Calculated properties

Q: What does SevenNet-0 (machine-learned potential) give for Cu2TiSe2Te (Imm2) (-1.5% biaxial strain in the (001) plane)?
A: The energy relative to the unstrained cell is 0.971 meV/atom and the mean in-plane stress, positive in tension is -0.445 GPa.

Task: estimate the PBEsol result for tetragonal Gd2MoO2 (#139).
Answer: volume 19 Å³ per atom

Q: What does r2SCAN give for orthorhombic Sr2CaSe3 (#63) (+1.12% [001]/[010] shear strain)?
A: The hole mass (harmonic mean over directions) is 0.403 m_e, the energy relative to the unstrained cell is 0.266 meV/atom and the shear stress is 0.255 GPa.

Q: What does PBEsol give for Zr4MoN5 (R-3m)?
A: The volume is 11 Å³ per atom.

Task: estimate the PBEsol+DMFT result for cubic Pd3In (#225).
Answer: calculated band gap 0.0 eV

Task: estimate the rSCAN result for BrI (Cmcm) (-2% biaxial strain in the (001) plane).
Answer: calculated band gap 1.5 eV

Q: What does SCAN give for hexagonal pentacopper silicide (Cu5Si) (#189)?
A: The density of states within about 0.2 eV of the Fermi level is 0.301 states/eV per atom.

Q: What does PBEsol give for hexagonal Cu10AlCo (#189)?
A: The formation energy is 0.0 eV per atom.

Task: estimate the HSE06 result for FeTi2Si2 (C2/m) (-3% biaxial strain in the (001) plane).
Answer: density of states within about 0.2 eV of the Fermi level 0.265 states/eV per atom

Task: estimate the vdW-DF3-opt1 result for cubic spinel zinc gallate ([001] axis strained uniaxially by +1.6%) (remark: doubtful).
Answer: hole mass (harmonic mean over directions) 1.639 m_e

In the lab, Bi2S3 (Pnma) shows an electron mass of 0.76 m_e (polycrystal, 3.4e+19 carriers per cm³, 295 K).
Task: estimate the r2SCAN+D4 result for monoclinic bismuth sulfide (Bi2S3) (#11) (remark: doubtful).
Answer: mean electron effective mass 0.33 electron masses

Task: estimate the HSE06 result for SnCN2 (R-3m) (on the lattice of ZnCN2).
Answer: calculated band gap 0.0 eV